Calculated properties

## orthorhombic Mg2RuPdZn in Imm2
SOGGA11 results
atomic volume: 18 A^3/atom

## orthorhombic CdMnOS in Pmmn, parallel (FM) spin order
DFT-LDA results
atomic volume: 15 A^3/atom

## orthorhombic CO2 in Cmce
rev-vdW-DF2 results
atomic volume: 14 A^3/atom
experiment: CO2 (Pa-3): volume 14.82 Å³/atom (150 K, diffraction)

## tetragonal MnCoPd2Fe8 in I4mm
r²SCAN results
atomic volume: 13 A^3/atom

## tetragonal BaPdSn3 in I4mm
r²SCAN results
atomic volume: 27 A^3/atom

## monoclinic Ir8Ni3 in C2/m
r²SCAN results
atomic volume: 13 A^3/atom

## rhombohedral In3GaBSb5 in R3m
r²SCAN results
atomic volume: 31 A^3/atom

## orthorhombic FeCoPt in Pnma
PET-OMat-S (machine-learned potential) results
atomic volume: 12 A^3/atom

## orthorhombic ScLiAlSn in Pmmm
HSE results
atomic volume: 19 A^3/atom

## monoclinic MgZnSSe in P2/m, under 3 GPa
r²SCAN results
atomic volume: 18 A^3/atom

## tetragonal Zr4MoIr3 in I4/mmm
GGA-PBEsol results
atomic volume: 17 A^3/atom

## chalcopyrite-type ZnSnSb2
PET-MAD-S 1.6 (machine-learned potential) results
atomic volume: 31 A^3/atom

## C13H12N2O2 in P-1, +1.6% biaxial strain in the (001) plane
r2SCAN+D3(BJ) results
atomic volume: 9 A^3/atom
experiment: unstrained C13H12N2O2 (P-1): volume 10.06 Å³/atom (298 K, diffraction)

## FePt4Mn4 in I4/mmm
GGA-PBEsol results
remark: doubtful
atomic volume: 13 A^3/atom

## rhombohedral Ta3In2S6 in R32
r²SCAN results
atomic volume: 22 A^3/atom

## orthorhombic TiRuAl in Amm2, -3% [001] uniaxial strain
r²SCAN results
atomic volume: 15 A^3/atom